Ce3InC (Pm-3m): calculated and measured properties

Volume. In the lab it is 26.87 Å³/atom (diffraction). Calculations give 25.68 Å³/atom with r²SCAN and 25.18 Å³/atom with r2SCAN+rVV10.